Calculated properties

| Crystal | Symmetry | Theory | Remark | Result | expt. |
|---|---|---|---|---|---|
| cubic TlMnCl₃ | - | r2SCAN0 | - | spin magnetic moment of Mn 4.50 Bohr magnetons | TlMnCl3 (phase not stated): ordered moment 4.7 μB (for Mn, 77 K) |
| BaMnF₄ | Cmc2₁, No. 36 | revTPSS | - | spin magnetic moment of Mn 4.12 Bohr magnetons | ordered moment 4.8 μB (for Mn, neutron diffraction) |
| Cu₂MnAl Heusler alloy | Fm-3m, No. 225 | DFT (PBE) | - | spin magnetic moment of Mn 3.38 Bohr magnetons | ordered moment 3.7 μB (for Mn, 77 K, neutron diffraction) |
| LiMnPO₄ | Pnma, No. 62 | DFT (PBEsol) | - | spin magnetic moment of Mn 4.06 Bohr magnetons | ordered moment 5.2 μB (olivine, for Mn, neutron diffraction) |
| half-Heusler MnNiSb | F-43m, No. 216 | revTPSS | - | spin magnetic moment of Mn 3.62 Bohr magnetons; spin magnetic moment of Ni 0.27 Bohr magnetons | ordered moment 3.85 μB (for Mn, XMCD sum rules), ordered moment 0.19 μB (for Ni, 15 K, polarized neutron scattering) |
| pyrite-type MnTe₂ | - | r2SCAN+D4 | - | spin magnetic moment of Mn 4.37 Bohr magnetons | ordered moment 5 μB (pyrite, for Mn) |
| ScMn₂ Laves phase | - | r2SCANh | - | spin magnetic moment of Mn 4.00 Bohr magnetons | - |
| half-Heusler MnPtSn | F-43m | LAK | - | spin magnetic moment of Mn 4.18 Bohr magnetons | ordered moment 3.52 μB (cubic half-Heusler, for Mn, 2 K, powder neutron diffraction) |
| SrMn₂As₂ | P-3m1, No. 164 | LAK | - | spin magnetic moment of Mn 4.20 Bohr magnetons | ordered moment 3.6 μB (trigonal CaAl2Si2-type, for Mn, neutron diffraction) |
| MnPt | P4/mmm, No. 123 | DFT (PBE) | - | spin magnetic moment of Mn 3.68 Bohr magnetons | ordered moment 4.3 μB (for Mn, neutron diffraction) |
| Sm₂Mn₃Sb₄S₁₂ | C2/m, No. 12 | AM05 | 4f moments left out | spin magnetic moment of Mn 3.96 Bohr magnetons | - |
| full-Heusler Ru₂MnSi | - | r2SCAN0 | - | spin magnetic moment of Mn 3.84 Bohr magnetons | - |